Computed values

With HSE06, we obtain for GaAl3N4 in I-42m a computed band gap of 4.6 eV. Experiment gives GaAl3N4 (alloy, P63mc) a band gap of 5.2 eV (film, doped, 295 K, photoluminescence).

With HSE06, we obtain for CdZnSbAs in P212121 a computed band gap of 0.6 eV.

With HSE06, we obtain for In1 S1 Sb1 in C2/m, #12 a computed band gap of 1.4 eV.

Calculations on B3 Fe1 Mn1 in Cmcm, #63 with r2SCAN yield a computed band gap of 0.0 eV.

Calculations on Nb8 O7 Re4 V2 in P4/mmm, #123 with HSE06 yield a computed band gap of 0.0 eV.

Calculations on In2 S3 in P3112, #151 with HSE06 yield a computed band gap of 1.8 eV. Measurements on In2 S3 (β, I41/amd) find a band gap of 2.1 eV (indirect).

With HSE06, we obtain for Na2 S4 Se1 in Pnma, #62 a computed band gap of 2.4 eV.

With HSE06, we obtain for TiSi2O6 in C2 a computed band gap of 6.1 eV.